Simulation summary

Ag3 Au1 Pd4 [#166] by HISS → computed electronic band gap 0.00 eV
P1 Pt1 Ru1 [#216] by HSE06 → computed electronic band gap 0.00 eV
Al1 Ga1 N2 [#166], 8 GPa by DD-RSH-CAM → computed electronic band gap 4.62 eV
Ta1 V2 [#139], lattice fixed to that of ZrV2 by HSE06 → computed electronic band gap 0.00 eV [experiment: unstrained Ta1 V2 (C-15, Fd-3m): band gap 0 eV (a metal, no gap)]
Se2 Si1 [#72] by HSE06+D3 → computed electronic band gap 2.94 eV [experiment: Se2 Si1 (phase not stated): band gap 2.4 eV]
NaGeSb [P63mc], +1% biaxial strain in the (0001) plane by LDA → computed electronic band gap 0.00 eV
P2 Sr3 [#12] by optPBE-vdW → computed electronic band gap 1.52 eV
CaC2-type BaO2, +3% shear deformation between [001] and [110] by HSE06 → computed electronic band gap 3.80 eV
hcp Ni [P63/mmc] by HSE12 → computed electronic band gap 0.00 eV [experiment: Ni (Fm-3m): band gap 0 eV (a metal, no gap)]
MgAu5Al [P4/mmm] by HSE06 → computed electronic band gap 0.00 eV
As2 Cr1 Hf1 [#164], biaxially strained by +2% in the (0001) plane by HSEsol → computed electronic band gap 0.00 eV
Cd2 Pb1 S2 Te1 [#156] by LDA → computed electronic band gap 0.36 eV
C2 Mo1 Sc2 [#15] by r2SCAN+SOC → computed electronic band gap 0.00 eV
Au4 Ba1 Sr7 [#156] by PBEsol → computed electronic band gap 0.00 eV
Cd5STe4 [R3m], -1.6% uniaxial strain along [1-100] by HSE06 → computed electronic band gap 1.08 eV
wurtzite BP, biaxially strained by -3% in the (0001) plane by M06-HF → computed electronic band gap 4.96 eV [experiment: unstrained BP (phase not stated): band gap 2.1 eV (approximate value)]
S1 Sn1 [#62], -1.2% strain applied along the [001] axis by HSE06 → computed electronic band gap 0.92 eV [experiment: unstrained S1 Sn1 (orthorhombic, Pnma): band gap 1.08 eV (single crystal, 300 K, indirect, optical absorption)]
Cu2 S3 Si1 [#36], biaxially strained by +1.5% in the (010) plane by r2SCAN-L → computed electronic band gap 1.30 eV [experiment: unstrained Cu2 S3 Si1 (phase not stated): band gap 2.56 eV]
Pt3S4Se2 [P3m1] by HSE06 → computed electronic band gap 0.77 eV
Au1 F5 Sr1 [#2] by HSE06 → computed electronic band gap 4.42 eV
In1 Li1 Te2 [#164], +0.75% strain applied along the [11-20] axis by MS1 → computed electronic band gap 0.37 eV [experiment: unstrained In1 Li1 Te2 (tetragonal, I-42d): band gap 1.5 eV (direct)]
CuBS2 [I-42d], +2.25% biaxial strain in the (100) plane by r2SCAN-L → computed electronic band gap 2.03 eV [experiment: unstrained CuBS2 (I-42d): band gap 3.61 eV (powder, UV-Vis diffuse reflectance)]
Pt1 S2 Sn1 Te2 [#10], -2.4% strain applied along the [100] axis by HSE06+D3(BJ) → computed electronic band gap 0.00 eV
alpha-TiAu, uniaxial ε_[001] = +2.4%, ε⊥ = 0 by HISS → computed electronic band gap 0.00 eV